Computed values

| crystal | space group | system | method | remark | result | experiment |
|---|---|---|---|---|---|---|
| rhombohedral ordered Mg0.2Cd0.4Hg0.4Te | R3m | under biaxial strain of +1% in the (0001) plane | HSE | - | calculated smallest direct gap 0.796 eV | - |
| AlZr3 | P-6m2 | on the lattice of MgZr3 | HSE | - | density of states within about 0.2 eV of the Fermi level 0.786 states/eV per atom; mean Fermi velocity 3.432 10⁵ m/s | - |
| triclinic ZnInGaTe3S | P1 | - | HSE | - | volume 30.1 Å³ per atom | - |
| Heusler TiCo2Si | - | - | r2SCAN-L | - | net moment 0.50 μB per atom | saturation moment per atom = 0.49 μB (L2_1) |
| scheelite calcium wolframate | - | at 6 GPa | PET-OMat-S (machine-learned potential) | without LO-TO splitting | top optical phonon 870 cm⁻¹ | CaWO4 (I41/a) at ambient pressure: highest zone-centre phonon = 910 cm⁻¹ (spontaneous Raman) |
| tetragonal TiRhAl2 | P4mm | - | PET-OMat-S (machine-learned potential) | - | volume 15.0 Å³ per atom | - |
| monoclinic NaNiO2 (sodium nickel dioxide) | P2_1/c | +4.5% shear deformation between [100] and [010] | GAM | - | density of states within about 0.2 eV of the Fermi level 0.219 states/eV per atom; spin polarisation near the Fermi level 99.25 %; largest spin moment on one atom 0.704 μB | unstrained NaNiO2 (monoclinic Jahn-Teller distorted layered structure, C2/m): ordered moment = 1 μB (powder, for Ni, neutron diffraction) |
| rhombohedral Se (elemental selenium) | R-3 | - | HSE06+D3(BJ) | - | calculated band gap 1.96 eV | band gap = 1.9 eV (rhombohedral (Se6 rings)) |
| V4SiSe8 | F-43m | - | DFT-LDA | - | calculated band gap 0.00 eV | - |
| triclinic LaYO4 | P1 | under biaxial strain of +4.5% in the (010) plane | GGA-PBEsol | - | volume 14.6 Å³ per atom | - |
| monoclinic MgCd2AsClI2 | Pm | - | GGA-PBEsol | - | volume 33.8 Å³ per atom | - |
| monoclinic BaCaBiTaO6 | Cm | in the BaSrBiTaO6 lattice | GGA-PBEsol | - | lowest optical phonon at the zone centre (negative if imaginary) -63.12 cm⁻¹ | - |
| cubic CdRuPdIn | F-43m | - | GGA-PBEsol | without LO-TO splitting | top optical phonon 187 cm⁻¹ | - |
| β-beryllium monoxide | - | - | PET-MAD-S 1.6 (machine-learned potential) | - | volume 7.1 Å³ per atom | volume = 6.97 Å³/atom (diffraction) |
| tetragonal LuZnSn2 | P4/nmm | - | r2SCAN-L | - | calculated band gap 0.00 eV | - |
| trigonal CdBeZn2S4 | P3m1 | +2.25% shear deformation between [1-100] and [0001] | HISS+SOC | - | calculated band gap 3.42 eV | - |